DFT results

Crystal & Symmetry & Case & lab value & Theory & Computed direct gap E$_g$,dir [eV] \\
\hline
Ca$_2$SnTeO$_6$ & C2/m & under biaxial strain of +1.5% in the (001) plane & - & HSE06@PBE & 2.845 \\
ordered GaTe$_{0.5}$Se$_{0.5}$ & R3m & +1.5% uniaxial deformation along [1$\bar{1}$00] & GaTe0.5Se0.5 (alloy, monoclinic, C2/m): band gap 1.8 eV (nanostructure, photoluminescence) & LDA & 0.248 \\